With SevenNet-l3i5 (machine-learned potential), we obtain for K2NaCl3 (P-3m1) a volume of 29.1 Å3/atom.
Calculations on HfTaNi2 (P4/mmm) with DFT (PBEsol) yield a volume of 14.9 Å3/atom.
With PET-MAD-S 1.6 (machine-learned potential), we obtain for face-centered cubic Rh a volume of 13.8 Å3/atom. When it is measured, the volume is 13.75 Å³/atom (diffraction).
Calculations on ZrSiC2 (P6_3mc) with DFT (PBEsol) yield a volume of 13.1 Å3/atom.
Calculations on ordered Mo0.75W0.25Si2 (Immm) with DFT (PBE) yield a volume of 13.6 Å3/atom.
Calculations on MoCrO6 (Amm2) (+0.75% isotropic strain within the (001) plane) with DFT (r2SCAN) yield a volume of 14.2 Å3/atom.
Calculations on SnWO5 (Amm2) (+1% biaxial strain in the (010) plane) with MACE-MPA-0 (machine-learned potential) yield a volume of 14.7 Å3/atom.
With DFT (PBEsol), we obtain for MoSi7C8 (R3m) (+0.5% strain applied along the [0001] axis) a volume of 10.7 Å3/atom.
Calculations on CuZnSi2O6 (R3) with DFT (PBEsol) yield a volume of 9.0 Å3/atom.
With DFT (PBEsol), we obtain for Hf3SnO8 (P2/m) (at 3 GPa) a volume of 12.2 Å3/atom.
With PET-OMat-S (machine-learned potential), we obtain for MnIr3 (Cmcm) (-1% biaxial strain in the (001) plane) a volume of 13.6 Å3/atom.
With SevenNet-l3i5 (machine-learned potential), we obtain for Zn2Ge2C3 (R3m) a volume of 12.5 Å3/atom.